First-principles data

We ran DFT (r2SCAN) on Al3B (space group P2/m) and found that its volume is 13.7 Å³/atom.
We ran DFT (r2SCAN) on Cs2Hg3Sn2 (space group I213, No. 199) and found that its volume is 42.9 Å³/atom.
When MgSiF6 (magnesium fluosilicate) (space group P-31c, No. 163) is calculated with DFT (r2SCAN), the volume is 10.3 Å³/atom.
We ran r2SCAN+rVV10 on FeHfNS2 (space group P-1) and found that its volume is 15.7 Å³/atom.
When C2Mn4Mo (space group C2/c, No. 15) is calculated with DFT (r2SCAN), the volume is 11.2 Å³/atom.
We ran r2SCAN+U on F11In3Mn3 (space group P1, No. 1) and found that its volume is 14.9 Å³/atom.
We ran DFT (r2SCAN) on Ag2Mg3W5 (space group P4/mmm, No. 123) and found that its volume is 16.6 Å³/atom.
When CaAl2O4 (P21/c) is measured, the volume is 12.76 Å³/atom (diffraction). We ran DFT (r2SCAN) on calcium monoaluminate-II and found that its volume is 12.5 Å³/atom.
We ran DFT (r2SCAN) on C2HfMn2 (space group P-1, No. 2) and found that its volume is 11.3 Å³/atom.
When LiPtSb (space group P42/mmc, No. 131) is calculated with DFT (r2SCAN), the volume is 19.6 Å³/atom.
We ran DFT (r2SCAN) on Al8Co2Fe2Hf (space group C2/m, No. 12) and found that its volume is 13.8 Å³/atom.
We ran r2SCAN+rVV10 on GaMoSbSe5 (space group P-1, No. 2) and found that its volume is 24.6 Å³/atom.
We ran DFT (r2SCAN) on Al15BeFe4Nb4 (space group P-4m2, No. 115) and found that its volume is 14.5 Å³/atom.
When Cr3Si-type triniobium aluminide (no spin) is calculated with DFT (r2SCAN), the volume is 17.4 Å³/atom.
We ran DFT (r2SCAN) on Nb2SiO5 (space group P-1) and found that its volume is 11.8 Å³/atom.
When Mg3TiSe5 (space group P2/c) is calculated with r2SCAN+rVV10, the volume is 21.3 Å³/atom.
When CoO2H (P63/mmc) is measured, the volume is 7.77 Å³/atom (diffraction). When CoO2H (cobalt(III) oxyhydroxide) (space group Pbcn, No. 60) (no spin) is calculated with r2SCAN+rVV10, the volume is 6.7 Å³/atom.
In the lab, Bi2Te3 (R-3m) shows a volume of 33.87 Å³/atom (diffraction). We ran r2SCAN+rVV10 on Bi2Te3 (dibismuth tritelluride) (space group C2/m, No. 12) (no spin) and found that its volume is 35.2 Å³/atom.
When Si3Sr3Y2 (space group Fmm2, No. 42) is calculated with DFT (r2SCAN), the volume is 29.1 Å³/atom.
When Rh2GeS5 (space group P-1) is calculated with r2SCAN+rVV10, the volume is 18.0 Å³/atom.
We ran DFT (r2SCAN) on Ba2Mo2N4Sn (space group P1, No. 1) and found that its volume is 23.0 Å³/atom.
When Hg2Rb3 (space group Immm, No. 71) is calculated with DFT (r2SCAN), the volume is 48.7 Å³/atom.
We ran HSEsol on BCsFO4P (space group P213, No. 198) and found that its volume is 14.2 Å³/atom.
In the lab, NbO2 (I41/a) shows a volume of 11.71 Å³/atom (diffraction). We ran DFT (r2SCAN) on alpha-niobium(IV) oxide (no spin) and found that its volume is 11.8 Å³/atom.
When Mn3SbTi2 (space group P-3m1, No. 164) is calculated with revTPSS, the volume is 13.5 Å³/atom.
When CrSeBr (chromium selenide bromide) (space group F-43m, No. 216) is calculated with r2SCAN+rVV10, the volume is 23.5 Å³/atom.
Experiment gives HgSe (F-43m) a volume of 28.15 Å³/atom (diffraction). When HgSe (space group P42/mnm) is calculated with r2SCAN+rVV10, the volume is 30.5 Å³/atom.
When NiPd3Se (space group P21) is calculated with DFT (r2SCAN), the volume is 14.8 Å³/atom.
Experiment gives Co2Si (Pnma) a volume of 10.89 Å³/atom (diffraction). We ran DFT (r2SCAN) on Co2Si (space group I4/mcm) and found that its volume is 11.0 Å³/atom.
We ran DFT (r2SCAN) on MgMn2Pd3 (space group P4/mmm) and found that its volume is 15.2 Å³/atom.
When Ag3Sb3Sc2 (space group Cmcm, No. 63) is calculated with r2SCAN+rVV10, the volume is 22.7 Å³/atom.
When O4RuTi (space group P21/c, No. 14) is calculated with DFT (r2SCAN), the volume is 10.4 Å³/atom.